First-principles data

Formula  Symmetry  Case  experiment  Theory  Remark  Result
Al1 As1 Ga1 Sb1  Pm, #6  Sn-for-Al substitution (site 2 of 4), 25% Sn doping  -  PBEsol  -  cell parameter a 7.266 Å; unit-cell parameter b 4.242 Å; c lattice constant 14.08 Å; average bond length at the dopant site (4 nearest neighbors) 2.771 Å; per-atom volume change ΔV/V_0 3.708 %
Mn1 Zn1  Pm-3m, #221  (110) facet, film 10.4 angstroms in thickness  -  LDA  -  average DOS within approximately ±0.2 eV of the Fermi level 0.877 states/eV per atom; DOS spin polarization near E_F -57.78 %; largest local magnetic moment (spin contribution) 3.153 μ_B
C1 Si2  C2/m, #12  (010) facet, film 4.8 angstroms in thickness  -  PET-OMAD-S (machine-learned potential)  -  surface energy per unit area 1.57 J m-2
Br3 Cs2 Na1  P-3m1, #164  (11-20) facet, film 4.7 angstroms in thickness  -  PBEsol  -  valence band maximum below the vacuum level 5.64 eV
C1 Ge1 Sn2  R3m, #160  (11-20) facet, film 3.9 angstroms in thickness  -  LDA  -  valence band maximum below the vacuum level 4.66 eV
niobium trialuminide  -  (100)-oriented film, ~8 Å thick  -  PBE  -  calculated band-gap energy 0.00 eV
ordered In0.8Ga0.2As  Imm2, #44  (100) facet, film 8.6 angstroms in thickness  -  r2SCAN  -  valence band maximum below the vacuum level 5.17 eV
ruthenium disulfide  Pnnm, #58  -  RuS2 (Pa-3): volume = 14.72 Å³/atom (diffraction)  r2SCAN  -  atomic volume 15.4 A^3/atom
hcp Hf  P63/mmc  -  -  PW91  -  average DOS within approximately ±0.2 eV of the Fermi level 0.801 states/eV per atom; mean carrier speed at the Fermi energy 3.956 10⁵ m/s
HfNI  R-3m  sheet, 1 layer  -  LDA (VWN)  -  calculated band-gap energy 0.83 eV
Ge1 Sb2 Se1 Te3  -  Cl-for-Te substitution (next to 3 Sb) in a sheet, 1 of 12 replaced  -  PBEsol  -  cell parameter a 4.142 Å; separation of the outermost nuclei along the surface normal 10.65 Å; average bond length at the dopant site (3 nearest neighbors) 2.879 Å; relative change in area per atom 0.015 %
Ni1 Ru1  P4/mmm, #123  (110) facet, film 5.4 angstroms in thickness  -  r2SCAN  -  average nearest-neighbor distance 2.513 Å; z_max − z_min of the slab's atomic positions 3.541 Å; shortest interatomic distance 2.499 Å
VGe3  Pm-3n  neutral V vacancy, 32-atom cell, Ge-rich  -  LDA  doubtful: it includes the strain energy of another functional's geometry  E_f 1.76 eV
ordered Ga0.5Al0.5As  P3m1, #156  (11-20) facet, film 16.0 angstroms in thickness  -  HSE06@PBE  -  calculated lowest direct band-gap energy E_dir 1.908 eV
Al1 As1 In1 P1  I2_12_12_1, #24  -  -  LAK  doubtful: it includes the strain energy of another functional's geometry  ΔH_mix relative to In2PAs (P-4m2) and Al2PAs (P-4m2) 4.479 meV per atom
FeCo2  P-3m1  (0001) surface, 6.2 Å film  -  PBEsol  -  average DOS within approximately ±0.2 eV of the Fermi level 1.125 states/eV per atom; DOS spin polarization near E_F -72.37 %; largest local magnetic moment (spin contribution) 2.607 μ_B
Nb1 S2 Sc1 Se2  C2/m, #12  isolated sheet, 1 ML  -  LDA  -  E_vac − E_F 5.98 eV
Hg2 Te3 Zn1  Imm2, #44  (010) facet, film 13.7 angstroms in thickness  -  revPBE+D3(BJ)  -  calculated band-gap energy 0.65 eV
Hf1 Ta1 Te4  P2/m, #10  -  -  rev-vdW-DF2  -  atomic volume 28.1 A^3/atom
ordered Cd0.5Zn0.5S  P3m1, #156  (11-20) facet, film 3.9 angstroms in thickness  -  HSE06@PBE  -  calculated lowest direct band-gap energy E_dir 3.572 eV
ordered Mg0.5Zn0.5Se  P6_3mc, #186  neutral Se vacancy (next to 1 Mg and 3 Zn), 32-atom supercell  -  HSE06  -  calculated widest band gap in the vicinity of the Fermi level 1.953 eV; calculated energy of the lowest unoccupied state relative to the highest occupied state 1.953 eV
Se1 Te3  Im-3m, #229  -  -  PBEsol  -  ΔE_f 0.05 eV/atom
pyrite-type platinum dibismuthide  -  -  -  PBEsol  -  average DOS within approximately ±0.4 eV of the Fermi level 0.374 states/eV per atom
Pt1 Se2 Te2 Ti1  Pm, #6  Bi-for-Te substitution (next to 1 Pt and 2 Ti), 1 of 8 replaced  -  r2SCAN+rVV10  -  average DOS within approximately ±0.4 eV of the Fermi level 0.276 states/eV per atom